DFT results

We ran DFT-r2SCAN on Nb4Rh4Sn3Sb in P-43m (-0.5% biaxial strain in the (111) plane) (remark: without LO-TO splitting) and found that its top optical phonon is 226 cm⁻¹. We ran DFT-r2SCAN on V4FeW3 in Im-3m (under +3.6% shear between [110] and [001]) (remark: without LO-TO splitting) and found that its top optical phonon is 329 cm⁻¹. When GeSi3 in P-6m2 is calculated with DFT-PBEsol (remark: without LO-TO splitting), the top optical phonon is 492 cm⁻¹. When Si0.75Ge0.25 (diamond-type random alloy, Fd-3m) is measured, the highest zone-centre phonon is 502 cm⁻¹ (film, 300 K, Raman scattering). We ran DFT-PBEsol on Ga3AlP2Sb2 in P3m1 (-1% strain applied along the [11-20] axis) (remark: without LO-TO splitting) and found that its top optical phonon is 418 cm⁻¹. When hexagonal zinc sulfide is calculated with vdW-DF3-opt2 (remark: without LO-TO splitting), the top optical phonon is 333 cm⁻¹. Experiment gives ZnS (F-43m) a highest zone-centre phonon of 278 cm⁻¹ (at 16 K, by Raman scattering). We ran DFT-HSE06 on ZrTiPd2Cu2In2 in P-4m2 (remark: without LO-TO splitting) and found that its top optical phonon is 217 cm⁻¹. When Pb3GeSi6 in R3m (lattice fixed to that of Sn3GeSi6) is calculated with DFT-PBEsol (remark: without LO-TO splitting), the top optical phonon is 468 cm⁻¹. When Ti4Ga3Si5 in Cm is calculated with DFT-PBEsol (remark: without LO-TO splitting), the top optical phonon is 386 cm⁻¹. When HfNiGe in P63mc is calculated with PET-OMat-S (machine-learned potential) (remark: without LO-TO splitting), the top optical phonon is 250 cm⁻¹. When Ga2Al2N3Sb in C2 is calculated with DFT-r2SCAN (remark: without LO-TO splitting), the top optical phonon is 624 cm⁻¹. When calcium orthogermanate in Ama2 is calculated with rigid-ion Morse (force field) (remark: without LO-TO splitting), the top optical phonon is 865 cm⁻¹. We ran DFT-HSE06 on indium phosphide in Fm-3m (lattice fixed to that of ScP) (remark: without LO-TO splitting) and found that its top optical phonon is 212 cm⁻¹. In experiments on unstrained InP (zinc blende (B3), F-43m), the highest zone-centre phonon is 306.9 cm⁻¹ (confocal micro-Raman). When VPt in P4/mmm (+2% biaxial strain in the (001) plane, other dimensions held) is calculated with PET-OMat-S (machine-learned potential) (remark: without LO-TO splitting), the top optical phonon is 192 cm⁻¹. We ran optB88-vdW on NaCl-type thallium bromide (remark: without LO-TO splitting) and found that its top optical phonon is 60 cm⁻¹. Experimentally, TlBr (Pm-3m) has a zone-centre TO phonon of 43 cm⁻¹ (infrared reflectivity oscillator fit). When MgRhCuGa in Pmmm is calculated with DFT-HSE06 (remark: doubtful: it relaxed to a cell whose proportions differ from the given one's by over 8%; without LO-TO splitting), the top optical phonon is 317 cm⁻¹. We ran DFT-PBEsol on BaSeBr in Immm (remark: without LO-TO splitting) and found that its top optical phonon is 272 cm⁻¹.